Simulation summary

Q: What does DFT (r2SCAN) give for ceria (CeO₂) [Fm3̄m]?
A: The static permittivity is 28.5.
Experiment gives CeO2 (Fm-3m) a static permittivity of 23 (microwave dielectric resonator).

Task: estimate the DFT (PBE) result for rhombohedral NaAsF₆ [R3̄].
Answer: static permittivity 3.7

Q: What does DFT (PBEsol) give for rhombohedral Al₂GaIn₂P₅ [R3m] (+3.6% [11̄00] uniaxial strain, lateral dimensions fixed) (remark: doubtful)?
A: The static permittivity is 12.9.

Q: What does DFT (PBEsol) give for tetragonal InLiO₂ [I4₁/amd] (under biaxial strain of -1.2% in the (001) plane)?
A: The static permittivity is 22.3.

Q: What does DFT (r2SCAN) give for AlNbO4 [Pbcn] (+1.2% biaxial strain in the (001) plane)?
A: The static permittivity is 91.3.
Measurements on unstrained AlNbO4 (C2/m) find a static permittivity of 12 (ceramic, microwave frequency).

Q: What does DFT (PBE) give for tetragonal AlGaP₂ [P4̄m2] (+1.6% [100] uniaxial strain, lateral dimensions fixed)?
A: The static permittivity is 11.8.

Q: What does DFT (PBEsol) give for trigonal Zn₃MgO₄ [P3m1] (under biaxial strain of -2% in the (0001) plane) (remark: doubtful)?
A: The static permittivity is 8.5.

Q: What does DFT (PBEsol) give for monoclinic Al₂InSc₃N₆ [Cm] (under biaxial strain of +0.75% in the (001) plane) (remark: doubtful)?
A: The static permittivity is 40.3.

Q: What does DFT (PBE) give for KYS2 [R-3m] (+3% uniaxial strain along [1-100], other dimensions held)?
A: The static permittivity is 13.3.

Task: estimate the DFT (PBEsol) result for tetragonal Ga₂S₂Te [I4₁md] (under biaxial strain of +2.4% in the (001) plane).
Answer: static permittivity 9.5

Q: What does DFT (PBE) give for magnesite (MgCO₃) [R3̄c]?
A: The static permittivity is 7.0.
In the lab, it shows a static permittivity of 8.1 (291 K, at 0.2 MHz).

Q: What does PBE+D3(BJ) give for trigonal Be₂PI [P3m1]?
A: The static permittivity is 8.9.

Task: estimate the DFT (LDA) result for trigonal Be₂MgP₂ [P3̄m1] (under uniaxial strain of -0.8% in the [112̄0] direction).
Answer: static permittivity 16.5

Q: What does DFT (PBEsol) give for orthorhombic YKOS [Pmm2]?
A: The static permittivity is 6.8.

Q: What does DFT (PBE) give for rhombohedral GaScN₂ [R3̄m] (under biaxial strain of -0.5% in the (0001) plane)?
A: The static permittivity is 50.5.

Q: What does DFT (PBEsol) give for hexagonal CdS [P6₃mc] (remark: doubtful)?
A: The static permittivity is 9.8.
Measurements on CdS (wurtzite, zincblende) find a static permittivity of 8.9 (300 K).

Task: estimate the DFT (PBE) result for alpha-BeSO₄ (at 2 gigapascals).
Answer: static permittivity 4.4

Q: What does DFT (PBEsol) give for rhombohedral ZnCdSe₂ [R3m] (same cell size and shape as MgZnSe₂) (remark: doubtful)?
A: The static permittivity is 10.7.

Task: estimate the DFT (LDA) result for rutile GeO2 [P42/mnm] (at 4 GPa).
Answer: static permittivity 12.4
When GeO2 (P42/mnm) at ambient pressure is measured, the static permittivity is 14.5 (single crystal, in the basal plane, infrared reflectance).

Task: estimate the DFT (PBEsol) result for trigonal SnSi₃C₄ [P3m1] (under biaxial strain of +3% in the (0001) plane).
Answer: static permittivity 11.8

Task: estimate the DFT (PBE) result for half-Heusler NiHfSi (under biaxial strain of -0.75% in the (001) plane) (remark: doubtful).
Answer: static permittivity 24.2

Q: What does DFT (PBEsol) give for hexagonal GeSi₂C₃ [P6₃mc]?
A: The static permittivity is 10.7.

Q: What does DFT (PBEsol) give for rhombohedral BaTiO3 [R3m]?
A: The static permittivity is 48.8.
When it is measured, the static permittivity is 500 (trigonal, 173 to 203 K, approximate, below 1e8 Hz).

Q: What does DFT (PBE) give for trigonal AlGa₂PAs₂ [P3m1] (remark: doubtful)?
A: The static permittivity is 13.8.

Q: What does DFT (PBEsol) give for monoclinic PbGeSi₂O₈ [C2/m] (remark: doubtful)?
A: The static permittivity is 18.1.

Q: What does DFT (PBE) give for trigonal NaK₂Cl₃ [P3̄m1] (under biaxial strain of -1.2% in the (0001) plane)?
A: The static permittivity is 5.9.

Q: What does DFT (PBEsol) give for CdY₂S₄ thiospinel (under biaxial strain of +1% in the (001) plane, other dimensions fixed) (remark: doubtful)?
A: The static permittivity is 14.7.

Task: estimate the DFT (PBE) result for trigonal Be₂CaCS [P3m1] (under biaxial strain of +2.4% in the (0001) plane).
Answer: static permittivity 15.5

Q: What does DFT (PBEsol) give for monoclinic Al₃GaN₄ [Pm]?
A: The static permittivity is 9.0.

Q: What does DFT (PBE) give for niningerite (MgS) (under biaxial strain of +3% in the (001) plane)?
A: The static permittivity is 23.0.
Measurements on unstrained MgS (rock salt, Fm-3m) find a static permittivity of 11.

Task: estimate the PBE+D3(BJ) result for monoclinic ZnMg₂Cl₆ [C2/m].
Answer: static permittivity 6.5

Q: What does DFT (PBEsol) give for trigonal LuLaO₃ [P3m1]?
A: The static permittivity is 21.3.
Measurements on LuLaO3 (perovskite, Pnma) find a static permittivity of 22 (single crystal).